1. Cd3ZnO4 (space group P-43m): AM05 formation energy per atom -1.11 eV/atom
2. MgYZn (space group #189): GGA-PBEsol formation energy per atom -0.10 eV/atom
3. HfO4Si (space group #119): r²SCAN (remark: doubtful: two programs disagree under PBEsol) formation energy per atom -3.31 eV/atom [experimental value: HfO4Si (I41/amd): formation enthalpy -2050 kJ/mol (powder, 298 K, drop solution calorimetry)]
4. Hf2InN (space group #166): GGA-PBEsol formation energy per atom -1.10 eV/atom
5. Ti4CoP (space group I422): TM (remark: doubtful: it includes the strain energy of another functional's geometry) formation energy per atom -0.68 eV/atom
6. BrI2In (space group #2): rVV10 formation energy per atom -0.89 eV/atom
7. TaMoCo4 (space group F-43m): SevenNet-l3i5 (machine-learned potential) formation energy per atom -0.19 eV/atom
8. MoTa3 (space group #225): HSE (remark: doubtful: it includes the strain energy of another functional's geometry) formation energy per atom -0.06 eV/atom
9. F4In2V (space group #139): GGA-PBEsol formation energy per atom -1.96 eV/atom
10. As2CdSn2 (space group #166): TM (remark: doubtful: it includes the strain energy of another functional's geometry) formation energy per atom -0.10 eV/atom
11. cubic AlPt3: PET-MAD-S 1.6 (machine-learned potential) formation energy per atom -0.73 eV/atom [experimental value: AlPt3 (P4/mbm): formation enthalpy -280 kJ/mol (quoted from the de Boer 1988 and Pretorius 1991 compilations)]
12. Ag2O2Pb (space group #15): r²SCAN formation energy per atom -0.64 eV/atom
13. Ba2MgO6Se (space group #225): RPA@r²SCAN formation energy per atom -2.31 eV/atom
14. As4Cl4S3Se (space group #8): optB88-vdW (remark: doubtful: it includes the strain energy of another functional's geometry) formation energy per atom -0.50 eV/atom
15. B2Al2NP3 (space group C2): RPA@r²SCAN formation energy per atom -0.51 eV/atom
16. Cd4SnSe2Te3 (space group R3m): GGA-PBEsol formation energy per atom -0.35 eV/atom